Computed values

Task: estimate the DD-r2SCANH result for Bi2TeO6 (Cmce) (uniaxial strain ∥ [010]: +1%).
Answer: calculated min. direct gap 3.236 eV

Q: What does rMS-RPBEl give for Hf5PbSe8 (C2/m) (remark: doubtful: it includes the strain energy of another functional's geometry)?
A: The E_form is -0.9 eV/atom.

Task: estimate the SevenNet-l3i5+D3(BJ) (machine-learned potential) result for C3H20N4S10 (Fmm2) (remark: without LO-TO splitting).
Answer: highest Γ-point phonon frequency 3033 1/cm

Q: What does PBEsol give for CuMoO4-III (+1% (001) biaxial strain) (remark: doubtful)?
A: The mean atomic volume is 11 A^3/atom.
As measured, unstrained CuMoO4 (P-1) has a volume of 11.13 Å³/atom (diffraction).

Q: What does PBEsol give for Ru3Cu2Co2 (C2/m)?
A: The DOS within ~0.2 eV of EF is 1.124 states/eV per atom, the spin polarisation in the vicinity of the Fermi level is -16.00 % and the highest spin magnetic moment among all atomic sites is 1.244 μB.

Q: What does HSE06 give for MoIr2Co (Amm2)?
A: The net magnetic moment μ is 0.4 μB per atom.

Task: estimate the r2SCAN result for Pt6GaGe (I-42m) (+0.8% biaxial strain in the (001) plane).
Answer: DOS within ~0.2 eV of EF 0.518 states/eV per atom, elastic strain energy 1.180 meV atom⁻¹ and average in-plane stress (tensile positive) 1.599 GPa

Task: estimate the PBEsol result for Cd3Pb2Se4Te (R3m) (remark: doubtful: the gap is so narrow that the bands may be inverted).
Answer: hole conductivity effective mass (directional harmonic mean) 0.281 m_e

Q: What does r2SCAN give for Pb2C (Fm-3m)?
A: The DOS within ~0.2 eV of EF is 0.131 states/eV per atom.

Q: What does EAM (force field) give for WCo4Cu (F-43m)?
A: The bulk modulus is 179 GPa.

Q: What does optB86b-vdW give for ordered Hf0.5Ti0.5NiSi (Amm2)?
A: The calculated bandgap energy is 0.0 eV.

Task: estimate the HSE06 result for Hf3TaFe4 (P4/mmm).
Answer: DOS within ~0.2 eV of EF 0.289 states/eV per atom, spin polarisation in the vicinity of the Fermi level 41.69 % and highest spin magnetic moment among all atomic sites 1.667 μB